Calculated properties

TaLaN2O (No. 69), (100) biaxial strain, ε∥ = +1.5%, ε⊥ = 0 by B3PW91 → calculated VBM–CBM gap 2.0 eV [expt.: unstrained TaLaN2O (alloy, C2/m): band gap = 1.9 eV (optical measurement)]
Cu3TaZr2 (No. 123) by r2SCAN → calculated VBM–CBM gap 0.0 eV
ZrPt6Ag (P4/mmm), +2.4% biaxial strain in the (001) plane by HSE06 → calculated VBM–CBM gap 0.0 eV
C10H8N6 (No. 4) by LAK (remark: doubtful) → average electron effective mass 3.46 m₀
C6H6N2O4S (No. 9), [001]–[010] shear strain: +2.25% by r²SCAN+D3(BJ) (remark: doubtful) → hole effective mass (harmonic mean over directions) 2.838 m₀
Co3Au3Sn2 (Pm), -2% uniaxial strain along [010] by HSE12s → DOS near EF (about ±0.4 eV) 0.249 states/eV per atom, largest single-site spin moment (m_max) 2.005 μB
C2Cl4N3P (Cmcm) by optB88-vdW → calculated VBM–CBM gap 3.6 eV
Ni2TaP2 (No. 164) by optPBE-vdW → ΔEf -0.6 eV atom⁻¹
α-Sn (Fd-3m) by r2SCAN → cell volume per atom 35 Å^3/atom [expt.: volume = 34.19 Å³/atom (diffraction)]
PuNaKCl6 (No. 8), (001) biaxial strain, ε∥ = +3%, ε⊥ = 0 by MACE-MPA-0 (machine-learned potential) → E_strain 2.213 meV per atom, half-trace of the in-plane stress tensor (compression negative) 0.322 GPa
CdPrCsSe3 (No. 63), biaxial ε∥ = -1%, (001) plane by PBEsol → a 4.293 Å, cell parameter along the b axis 15.62 Å, c-axis length 11.24 Å, mass per unit volume 5.492 g/cm³, mean nearest-neighbour distance 2.823 Å, shortest bond length from Se to its first coordination sphere 2.593 Å [expt.: CdPrCsSe3 (Cmcm): a = 4.356, b = 15.747, c = 11.348 Å (153 K, diffraction, on the paper's own axes); unstrained CdPrCsSe3 (orthorhombic, Cmcm): density = 5.318 g/cm³ (153 K, calculated from X-ray cell)]
ZnCo (No. 59) by r2SCAN (remark: doubtful) → cell volume per atom 12 Å^3/atom
ordered Cs1.5Rb0.5KAs (No. 156) by r2SCAN → average electron effective mass 0.18 m₀
LaZn2GaAl (Imm2), -0.5% biaxial strain in the (001) plane by MACE-MPA-0 (machine-learned potential) → E_strain 0.315 meV per atom, half-trace of the in-plane stress tensor (compression negative) -0.506 GPa
Sn3Ag2Ba (No. 191) by RPA@r²SCAN → ΔEf -0.3 eV atom⁻¹
GaAl3P3Bi (No. 160) by HISS+SOC → Debye temperature ΘD from the average sound velocity 395.2 K
Cu4IrTi (No. 216), biaxial ε∥ = -1.2%, (001) plane by HISS → calculated VBM–CBM gap 0.0 eV
cobalt digermanide (CoGe2) (No. 12) by r2SCAN → mean distance d_avg of the 11 nearest atoms from the Co site 2.653 Å
Pt2RhFe3 (No. 156), keeping the Ru3RhPt2 lattice by HSE06 → calculated VBM–CBM gap 0.0 eV
C12H12CrO6 (R3) by PET-OMAD-S+D3(BJ) (machine-learned potential) → frequency of the lowest Γ-point optical mode (negative values denote imaginary frequencies) 51.49 1/cm
gallium(II) sulfide (GaS) (No. 166), at 1 gigapascals by rSCAN → calculated minimum vertical band gap 2.125 eV [expt.: GaS (3-layer polytype, R-3m): band gap = 2.55 eV (film, room-temperature photoluminescence)]
Pb4SSeTe2 (Fmmm) by PET-OMAD-S (machine-learned potential) → VRH shear modulus G 21.95 GPa, Young's modulus E in the Hill approximation 56.81 GPa, max. Γ phonon freq. (computed cell) 166.0 1/cm, energy relative to the Pmmm ordering -30.43 meV per atom, VRH Poisson's ratio 0.294, aggregate compressional wave velocity VP 3.029 km s⁻¹
Al2InN2P (No. 156) by r2SCAN → cell volume per atom 15 Å^3/atom
K2GeBr6 (No. 87) by HSE06 → a 7.338 Å, c-axis length 10.88 Å, mass per unit volume 3.574 g/cm³, mean nearest-neighbour distance 2.704 Å